First-principles data

r2SCAN gives Hf4Zr2C5N (Pm) a calculated band gap of 0.00 eV.

HSE06@PBE gives the (010) surface of Ge2SiN4 (P21/m) (4.5 Å film) a calculated band gap of 1.74 eV.

HSE06@PBE predicts that lonsdaleite (C) (P63/mmc) has a calculated band gap of 4.35 eV. In experiments on C (diamond, Fd-3m), the band gap is 5.45 eV (298 K).

r2SCAN gives the (112̄0) face of HfC (P6₃mc, No. 186) (9.4 Å film) a calculated band gap of 0.00 eV.

PBE predicts that the (111) surface of VPt3 (Pm-3m) (6.8 Å film) has a calculated band gap of 0.00 eV.

HSE06@PBE predicts that a two-dimensional (2D) nanosheet of In₂SeS (P3̄m1, No. 164) (1 layer) has a calculated band gap of 2.45 eV.

WC predicts that the (11-20) surface of Ga2AlP3 (P3m1) (5.7 Å film) has a calculated band gap of 0.32 eV.

PBEsol gives the (112̄0) face of TaInSe₂ (P6̄m2, No. 187) (8.5 Å film) a calculated band gap of 0.00 eV.

vdW-DF-cx gives a (0001) surface slab of Ti (about 12 Å thick, with Ta for the outermost Ti) a calculated band gap of 0.00 eV.

HSE06@PBE gives Cs₂PdHgI₃Cl₃ (Fmm2, No. 42) a calculated band gap of 2.30 eV.

PBE+D3 predicts that MgO (Fm3̄m, No. 225) has a calculated band gap of 4.53 eV. In experiments on MgO (Fm-3m), the band gap is 7.8 eV.

PBE+D3 predicts that Al₂AsPO₈ (I4̄, No. 82) has a calculated band gap of 4.64 eV.

RPBE predicts that the (112̄0) face of InAlPAs (P3m1, No. 156) (10.3 Å film) has a calculated band gap of 1.30 eV.

PBE gives NaLiTaNbO6 (R3) a calculated band gap of 3.14 eV.

PBEsol predicts that Ca₃LaIn₄ (I4̄m2, No. 119) has a calculated band gap of 0.00 eV.

PBE gives orthorhombic ZnSiN2 (Pna21) a calculated band gap of 3.20 eV.

PBEsol+D3(BJ) gives HInO₂ (Pmn2₁, No. 31) a calculated band gap of 1.98 eV. Experiment gives it an optical gap of 3.7 eV (at an unstated temperature, by diffuse reflectance, on a powder).

revPBE gives the (1 0 0) face of Ag₂BrI (C2/m, No. 12) (6.4 Å film) (remark: doubtful: the cells may differ in a second way, such as a distortion that only some of them made, so their differences needn't come from the stated change) a calculated band gap of 0.91 eV.

PBEsol predicts that Hg₄SeTe₃ (Pmm2, No. 25) has a calculated band gap of 0.00 eV.

rev-vdW-DF2 predicts that the (110) surface of chalcopyrite LiInTe2 (I-42d) (9.2 Å film) has a calculated band gap of 1.58 eV. Experiment gives bulk LiInTe2 (tetragonal, I-42d) a band gap of 1.5 eV (direct).

PBE0@PBE gives the (101̄0) face of Mg₆SeTe₅ (P3̄m1, No. 164) (7.1 Å film) a calculated band gap of 2.37 eV.

HSE06@PBE predicts that a two-dimensional (2D) nanosheet of PbSnO₂ (P4/nmm, No. 129) (3 layers) has a calculated band gap of 1.50 eV.

r2SCAN+rVV10 gives AlB2-type ZrB₂ a calculated band gap of 0.00 eV.

PBEsol gives the (0 0 1) face of RuNiGeSi (P2₁, No. 4) (9.3 Å film) a calculated band gap of 0.00 eV.

GLLB-SC gives TiGeO₄ (P6₃mc, No. 186) a calculated band gap of 7.04 eV.

PBE0 predicts that InGaP2 (Cm) has a calculated band gap of 2.33 eV. As measured, InGaP2 (alloy, F-43m) has a band gap of 1.9 eV (295 K).

PBEsol predicts that Sn₂Si₆Ge₅C₃ (C2, No. 5) has a calculated band gap of 0.00 eV.

HSEsol predicts that a sheet of In2Sb6Se6TeS5 has a calculated band gap of 1.32 eV.

GLLB-SC predicts that Cd₂ZnS₃ (P3m1, No. 156) has a calculated band gap of 2.38 eV.

AM05 gives the (1 1 0) face of L10 MnGa (5.8 Å film) a calculated band gap of 0.00 eV.

PBEsol predicts that Co₂Ag₂Si₃Ge (Pm, No. 6) has a calculated band gap of 0.00 eV.

r2SCAN predicts that the (11-20) surface of AuCuSn2 (P312) (7.3 Å film) has a calculated band gap of 0.00 eV.